DFT results

Q: What does HSE06 hybrid DFT give for KNaMg3O4 in P-1?
A: The calculated direct gap Eg^dir is 4.32 eV.

Task: estimate the HSE06 hybrid DFT result for Ag2CdSiTe4 in I-4.
Answer: calculated direct gap Eg^dir 1.44 eV

Task: estimate the HSE06 hybrid DFT result for SiAs2Se4 in Cm.
Answer: calculated direct gap Eg^dir 0.67 eV and calculated Eg (with SOC) 0.46 eV

Q: What does r2SCANh give for MnIrO4 in I4_1md?
A: The calculated direct gap Eg^dir is 1.31 eV, the calculated density is 8.74 g/cc and the energy above the lowest-energy combination of other phases is 12 meV per atom.

Q: What does HSE06 hybrid DFT give for RaZrO3 in Pm-3m?
A: The calculated direct gap Eg^dir is 4.86 eV, the calculated Eg (with SOC) is 4.69 eV, the calculated density is 8.01 g/cc and the energy above the lowest-energy combination of other phases is -49 meV per atom.

Task: estimate the r2SCAN meta-GGA result for NaInW2O8 in P2/c.
Answer: calculated direct gap Eg^dir 3.75 eV

Task: estimate the HSE06 hybrid DFT result for Ba2YInTe5 in Cmc2_1.
Answer: calculated direct gap Eg^dir 1.47 eV, calculated Eg (with SOC) 1.20 eV, calculated density 5.58 g/cc and energy above the lowest-energy combination of other phases 2 meV per atom
When Ba2YInTe5 (Cmc21) is measured, the band gap is 1.36 eV (powder, diffuse reflectance).

Task: estimate the HSE06 hybrid DFT result for IrPTe in Pbca.
Answer: calculated direct gap Eg^dir 1.59 eV and calculated Eg (with SOC) 1.53 eV

Task: estimate the HSE06 hybrid DFT result for LiNO2·H2O in P21/c.
Answer: calculated direct gap Eg^dir 4.81 eV

Q: What does HSE06 hybrid DFT give for Cs4InI5 in R-3m?
A: The calculated direct gap Eg^dir is 4.13 eV.

Task: estimate the HSE06+D3 result for RbErHgTe3 in Cmcm (remark: 4f levels left out).
Answer: calculated direct gap Eg^dir 1.60 eV and calculated Eg (with SOC) 1.37 eV

Q: What does HSE06 hybrid DFT give for calcium-ferrite-type CaGa2O4 in Pnma?
A: The calculated direct gap Eg^dir is 5.26 eV.

Task: estimate the HSE06 hybrid DFT result for La3YSc4O12 in Pm.
Answer: calculated direct gap Eg^dir 5.96 eV, calculated Eg (with SOC) 5.93 eV, calculated density 5.60 g/cc and energy above the lowest-energy combination of other phases 16 meV per atom

Task: estimate the r2SCANh result for ordered Sr2Sn2.5Ge0.5O8 in Cm.
Answer: calculated direct gap Eg^dir 3.39 eV, calculated Eg (with SOC) 3.40 eV, calculated density 5.48 g/cc and energy above the lowest-energy combination of other phases 158 meV per atom

Q: What does HSE06 hybrid DFT give for zinc-blende MgSe in F-43m?
A: The calculated direct gap Eg^dir is 3.64 eV.
In the lab, it shows a band gap of 4.05 eV (zinc blende, 300 K).

Task: estimate the HSE06 hybrid DFT result for LiCuHfSe3 in Pnma.
Answer: calculated direct gap Eg^dir 1.15 eV and calculated Eg (with SOC) 1.13 eV

Task: estimate the HSE06 hybrid DFT result for HgGeS in P2_1/m.
Answer: calculated direct gap Eg^dir 1.78 eV and calculated Eg (with SOC) 0.83 eV

Q: What does HSE06+D3 give for SbOBr in P4/nmm?
A: The calculated direct gap Eg^dir is 2.83 eV, the calculated Eg (with SOC) is 2.17 eV, the calculated density is 6.35 g/cc and the energy above the lowest-energy combination of other phases is 22 meV per atom.

Task: estimate the HSE06 hybrid DFT result for CaCuSeF in P4/nmm.
Answer: calculated direct gap Eg^dir 2.52 eV and calculated Eg (with SOC) 2.44 eV

Q: What does HSE06 hybrid DFT give for MoF3 in R-3c?
A: The calculated direct gap Eg^dir is 4.11 eV.

Q: What does HSE06+D3 give for In4SnSe4 in Pa-3?
A: The calculated direct gap Eg^dir is 1.86 eV, the calculated Eg (with SOC) is 1.72 eV, the calculated density is 5.95 g/cc and the energy above the lowest-energy combination of other phases is -19 meV per atom.
In the lab, it shows a band gap of 1.6 eV (powder, diffuse reflectance UV-visible spectroscopy).

Q: What does HSE06 hybrid DFT give for Cd3BeS4 in I-42m?
A: The calculated direct gap Eg^dir is 2.71 eV.

Task: estimate the HSE06 hybrid DFT result for Ga2SnTe in I-42d.
Answer: calculated direct gap Eg^dir 0.70 eV and calculated Eg (with SOC) 0.50 eV

Task: estimate the r2SCAN+rVV10 result for SbTe2F6 in P-1.
Answer: calculated direct gap Eg^dir 1.21 eV